Calculated properties

MgTl2MnF6 in Fm-3m, Cl incorporated on the F sublattice, 1 in 18 by r2SCAN+rVV10 -> theoretical largest energy gap near the Fermi level 2.756 eV, theoretical HOMO-LUMO energy gap ΔEHL 2.756 eV
c-BP (110), 4.8 Å film by DFT-r2SCAN -> surface energy γ 2.14 J/m2
Y3Sb2Te, slab model of the (10-10) surface, about 11 Å thick ({211} on the underlying cubic axes), with Lu for the outermost Y by HISS -> theoretical band gap 0.00 eV
BaCdCu4O6 in C2/m by MACE-MPA-0 (machine-learned potential) -> volume 13.8 Å³/atom
BiInS3 in Pnma by GW (G0W0 from r2SCAN) -> theoretical lowest direct bandgap 2.571 eV [lab value: BiInS3 (Pnma): band gap 1.3 eV (film, 500 nm, optical absorption)]
TiTaCo4Ni2 in Pmm2 by DFT-PBEsol -> magnetic moment per atom 0.29 μB per atom
Pt2SnBi (11-20) in P-6m2, 4.2 Å film by DFT-r2SCAN -> nearest-neighbor distance averaged over all atoms 2.702 Å, distance between the top and bottom atomic planes of the slab 2.861 Å, minimum nearest-neighbour distance 2.695 Å
InGa2As3 in Pmm2 by DFT-r2SCAN -> lattice parameter a 4.102 Å, lattice parameter b 12.34 Å, lattice parameter c 5.817 Å
MgZrPd2 (110) in Fm-3m, 4.6 Å film by DFT-r2SCAN -> nearest-neighbor distance averaged over all atoms 2.652 Å, distance between the top and bottom atomic planes of the slab 2.661 Å, minimum nearest-neighbour distance 2.600 Å
TaRuRhGa in I-4m2, (100) surface, 10.3 Å film by HISS -> theoretical band gap 0.00 eV
SrGaBi in Pnma, neutral antisite Ga on the Bi sublattice, 24-atom cell, from the pure elements by DFT-r2SCAN -> defect formation energy 1.26 eV
VW8 (100) in I4/mmm, 14.1 Å film by DFT-HSE06 -> DOS near EF (about ±0.2 eV) 0.528 states/eV per atom
Ag2CdSiS3Se in Cm by DFT-PBEsol -> bulk modulus B 64 GPa
Cd2HgZn3Se6 in Cm, Cl substituting for Se (next to 1 Cd, 2 Hg and 1 Zn), 1 in 18 by DFT-HSE06 -> substitution energy 0.70 eV
LuF3 in Pm-3m, S incorporated on the F sublattice, 1 in 24 by DD-RSH-CAM (remark: doubtful) -> theoretical largest energy gap near the Fermi level 6.351 eV
CoCu2Al (11-20) in R3m, 7.8 Å film by DFT-HSE06 (remark: doubtful: it includes the strain energy of another functional's geometry) -> surface energy γ 1.41 J/m2
TlNiGaF6 in P312 by SOGGA (remark: doubtful: it includes the strain energy of another functional's geometry) -> formation energy -2.09 eV per atom
Cd4ZnSe2Te3 in C2, As incorporated on the Te sublattice (site 3 of 3), 1 in 9 by DFT-PBEsol -> substitution energy 1.36 eV
BaAuPb6 in P4/mmm by BEEF-vdW -> DOS near EF (about ±0.4 eV) 0.413 states/eV per atom
CaLa2CBi in P4/mmm, neutral C vacancy, 30-atom cell, from the pure elements by DFT-PBEsol -> defect formation energy 0.56 eV
NiWO4 in P2/c, (010) surface, 16.9 Å film by DFT-PBEsol (remark: not the ground state) -> maximum site-projected spin moment 1.537 μB
Ag2Al3 (10-11) in R-3m, 7.6 Å film by DFT-r2SCAN -> DOS near EF (about ±0.2 eV) 0.310 states/eV per atom
Sc2WBiO8 in Cmmm, neutral Bi-on-Sc antisite, 24-atom cell, from the pure elements by optB88-vdW (remark: doubtful: it includes the strain energy of another functional's geometry) -> defect formation energy 7.16 eV
Mn2Co3Si (010) in Cmmm, 17.9 Å film by DFT-HSE06 -> magnetic moment per atom 1.73 μB per atom
CaYS2 in R-3m, Mg incorporated on the Ca sublattice, 1 in 7 by DFT-PBEsol -> DOS near EF (about ±0.4 eV) 0.330 states/eV per atom
BaAl2Ti2O8 (10-11) in P-3, 8.2 Å film by DFT-HSE06 -> theoretical band gap 5.71 eV
Ba2AuIn3Al4 in P-4m2, Si incorporated on the In sublattice (4-fold site), 16.7% Si by DFT-r2SCAN (remark: doubtful) -> DOS near EF (about ±0.4 eV) 0.319 states/eV per atom
ordered YTe0.5S0.5 (11-20) in R3m, 4.0 Å film by DFT-HSE06 (remark: doubtful: it includes the strain energy of another functional's geometry) -> surface energy γ 0.83 J/m2
Cd4Hg3ZnS8 in Pm, neutral antisite Hg on the Cd sublattice (site 3 of 4), 32-atom cell, from the pure elements by r2SCAN+SOC (remark: doubtful: it includes the strain energy of another functional's geometry) -> defect formation energy 1.15 eV
SnAs, slab model of the (100) surface, about 8 Å thick, with Ga for the outermost Sn by DFT-HSE06 (remark: doubtful) -> DOS near EF (about ±0.2 eV) 0.274 states/eV per atom
Ir3PtNi4Si8 in Pm, neutral Ni vacancy defect (site 4 of 4), 32-atom cell, from the pure elements by PET-OMat-S (machine-learned potential) -> defect formation energy 1.86 eV
Mo5Ir4Ni in P4/mmm, (101) surface, 10.8 Å film by DFT-r2SCAN -> nearest-neighbor distance averaged over all atoms 2.605 Å, distance between the top and bottom atomic planes of the slab 9.996 Å, minimum nearest-neighbour distance 2.475 Å